{"formula": "CsGe", "sg": "#63", "xc": "SevenNet-0 (machine-learned potential)", "average volume per atom [A^3/atom]": 40.7, "experimental value": "CsGe (P-43n): volume 39.77 Å³/atom (296 K, diffraction)"}
{"formula": "In3ScO6", "sg": "R32", "xc": "DFT (PBE)", "E_form [eV atom⁻¹]": -2.04}
{"formula": "B20 RuGe", "sg": "P213", "case": "at 2 GPa", "xc": "r2SCAN meta-GGA", "lattice parameter a [angstrom]": 4.840, "ρ [g/cc]": 10.18, "average nearest-neighbor distance ⟨dNN⟩ [angstrom]": 2.447, "d_min(Ru–first shell) [angstrom]": 2.447, "longest Ru bond length in the first coordination shell [angstrom]": 2.471, "relative volume change [%]": -1.037, "experimental value": "RuGe (FeSi type, P213) at ambient pressure: a = 4.846 Å (x-ray diffraction)"}
{"formula": "wurtzite CdO", "sg": "P63mc", "case": "+1% biaxial strain in the (0001) plane", "xc": "DFT (PBEsol)", "strain component in the direction normal to (0001) [%]": -1.941}